formula & space group & system & experimental value & theory & unit cell dimension a [angstrom] & cell length c [angstrom] & calculated density [g/cc] & average nearest-neighbour interatomic distance [angstrom] & shortest center-to-vertex distance in the Cu coordination polyhedron [angstrom] & maximum first-shell bond length around copper [angstrom] \\
\hline
BaCu4As2 & R-3m & -0.8% biaxial strain in the (0001) plane & unstrained BaCu4As2 (R-3m): a = 4.234, c = 24.475 Å (diffraction) & DFT (r2SCAN) & 4.157 & 24.84 & 7.252 & 2.564 & 2.440 & 3.085 \\